Computed values

crystal	symmetry	system	functional	remark	result	measured
AlAsGa2Sb2	I-4m2, tetragonal	(1 0 0) slab, slab thickness = 5.3 Å	SevenNet-0 (machine-learned potential)	-	surface energy 0.05 J m⁻²	-
HfZr3	P63/mmc	Na substituting for Zr, 5.56% Na	PBEsol	-	electronic DOS in a window of about ±0.4 eV centered on the Fermi energy 1.020 states/eV per atom	-
O4SiSn	Pmn21, orthorhombic	(1 0 0) slab, slab thickness = 4.5 Å	PBE+D3(BJ)	doubtful: the cell's symmetry or starting geometry may have kept it from a lower structure	conduction band minimum below the vacuum level 6.89 eV	-
GaIn2P3	I-4m2, tetragonal	(1 0 0) slab, slab thickness = 4.1 Å	HSE06@PBE	-	theoretical energy band gap 2.24 eV	-
Mg3CdZn2O6	P3m1	-	PBE+D3(BJ)	-	electron effective mass 0.30 m_0	-
F6LiP	R-3, rhombohedral	antimony at the phosphorus position, sublattice concentration 1/4	r²SCAN	-	unit cell dimension a 4.859 Å; length of lattice vector c 12.92 Å; average distance from the impurity site to the 6 nearest atoms 1.886 Å; volume change per atom 5.890 %	-
InAlN2	P3m1	neutral Al vacancy (site 2 of 2), 32-atom cell	PBEsol	-	mean outward relaxation of the nearest neighbours around the defect 0.224 Å; maximum change in position of a host atom 0.296 Å	-
NbTaW2	C2/c, monoclinic	(0 0 1) slab, slab thickness = 9.2 Å	PBE	-	average nearest-neighbour interatomic distance 2.712 Å; distance between the top and bottom atomic planes of the slab 6.918 Å; shortest nearest-neighbor distance 2.672 Å	-
CaO6Sn2Sr	Fm-3m, cubic	-	PBE	-	mass density 5.598 g/cm³; average nearest-neighbour interatomic distance 2.214 Å; unit cell dimension a 8.179 Å; mean separation ⟨d⟩ between strontium and its 12 closest neighbors 2.892 Å; mean separation ⟨d⟩ between calcium and its 12 closest neighbors 2.892 Å	-
NiSn8Zn	C222, orthorhombic	(1 0 0) slab, slab thickness = 12.9 Å	PBE	-	surface energy 0.51 J m⁻²	-
VSe2	P-3m1	sheet, 4 layers	vdW-DF-cx	not the ground state; doubtful	electron work function 5.11 eV	VSe2 (P-3m1): work function = 5 eV (film, 1 layer, 300 K, synchrotron photoemission)
Li4NaO6Re	C2, monoclinic	-	PBE0	-	theoretical energy band gap 4.20 eV	-